PbSr$_{4}$Se$_{5}$ [I4/m]
functional: MACE-MPA-0 (machine-learned potential)
cell volume per atom: 31.1 Å³ per atom

La$_{4}$O [Pm$\bar{3}$m]
functional: DFT (PBEsol)
cell volume per atom: 26.5 Å³ per atom

SrO [P6$_{3}$/mmc], started as wurtzite
functional: r2SCAN meta-GGA
cell volume per atom: 20.4 Å³ per atom
experiment: SrO (Fm-3m): volume = 17.19 Å³/atom (298 K, diffraction)

AlGa$_{3}$PAs$_{3}$ [Pmm2]
functional: SevenNet-0 (machine-learned potential)
cell volume per atom: 22.9 Å³ per atom

Sn$_{3}$AuBa [I4mm]
functional: DFT-LDA
cell volume per atom: 27.2 Å³ per atom
experiment: volume = 27.75 Å³/atom (293 K, diffraction)

InCuPt$_{2}$ [Cmmm]
functional: DFT (PBEsol)
cell volume per atom: 15.3 Å³ per atom

Ca3Mg2Cu2As4 [P-3m1]
functional: HISS
cell volume per atom: 21.4 Å³ per atom

AlZnSc$_{2}$ [P4/mmm]
functional: SG4
cell volume per atom: 18.5 Å³ per atom

HfIrGe2 [P4/nmm]
functional: PET-OMat-S (machine-learned potential)
cell volume per atom: 17.3 Å³ per atom

Ge$_{2}$Sn$_{3}$ [R3m]
functional: HSE06 hybrid DFT
cell volume per atom: 30.0 Å³ per atom

Cd$_{2}$PbSeTe$_{2}$ [Cm]
functional: MACE-MPA-0 (machine-learned potential)
cell volume per atom: 38.0 Å³ per atom

ThSrCl$_{6}$ [R$\bar{3}$]
functional: DFT (PBEsol)
cell volume per atom: 32.1 Å³ per atom

ZnCuHfMg [Imm2]
functional: PET-MAD-S 1.6 (machine-learned potential)
cell volume per atom: 16.2 Å³ per atom

TiAgRbF$_{6}$ [P312]
functional: r2SCAN+D3(BJ)-ATM
cell volume per atom: 18.4 Å³ per atom

Nb$_{2}$ZrSi$_{2}$C$_{5}$ [R3m]
functional: HISS
cell volume per atom: 12.9 Å³ per atom

AgNaK$_{2}$O$_{2}$ [P$\bar{4}$m2]
functional: OFR2
cell volume per atom: 16.5 Å³ per atom

Al$_{2}$RhIr [Fm$\bar{3}$m]
functional: HSE06 hybrid DFT
cell volume per atom: 13.2 Å³ per atom

Y2ZrInO [P4/mmm]
functional: MACE-MPA-0 (machine-learned potential)
cell volume per atom: 20.9 Å³ per atom

Cd3Hg2SeTe4 [R3m], -0.8% biaxial strain in the (10-10) plane
functional: SevenNet-0 (machine-learned potential)
cell volume per atom: 35.1 Å³ per atom

Zn$_{2}$MgSe$_{3}$ [P3m1]
functional: PET-MAD-S 1.6 (machine-learned potential)
cell volume per atom: 23.9 Å³ per atom

YRb$_{3}$I$_{6}$ [R$\bar{3}$]
functional: r2SCAN meta-GGA
cell volume per atom: 51.4 Å³ per atom

LaZn [Imma]
functional: DFT (PBEsol)
cell volume per atom: 23.9 Å³ per atom
experiment: LaZn (Pm-3m): volume = 26.37 Å³/atom (diffraction)

Au$_{2}$Sb [Fm$\bar{3}$m]
functional: HSE06 hybrid DFT
cell volume per atom: 22.9 Å³ per atom

ZnHgCdTe$_{3}$ [Imm2]
functional: WC
cell volume per atom: 32.0 Å³ per atom

Li$_{4}$Au$_{4}$Y$_{3}$Ca [Cm]
functional: r2SCAN meta-GGA
cell volume per atom: 20.9 Å³ per atom

LuOF [P21/c]
functional: r2SCAN meta-GGA
cell volume per atom: 13.3 Å³ per atom

CrGeS$_{2}$ [R$\bar{3}$m]
functional: DFT (PBEsol)
remark: not the ground state
cell volume per atom: 18.6 Å³ per atom

Au$_{3}$Zr [I4/mmm]
functional: HISS
cell volume per atom: 18.2 Å³ per atom

Al$_{3}$CoIr$_{2}$Ti$_{3}$ [P$\bar{6}$2m]
functional: r2SCAN meta-GGA
cell volume per atom: 14.6 Å³ per atom

brannerite-type CuV2O6 [C2/m]
functional: r2SCAN meta-GGA
remark: doubtful: the cells may differ in a second way, such as a distortion that only some of them made, so their differences needn't come from the stated change
cell volume per atom: 11.0 Å³ per atom

RhAg$_{2}$RbF$_{6}$ [R$\bar{3}$]
functional: DFT (PBEsol)
cell volume per atom: 16.4 Å³ per atom

L12 Al$_{3}$Nb
functional: AM05
cell volume per atom: 15.6 Å³ per atom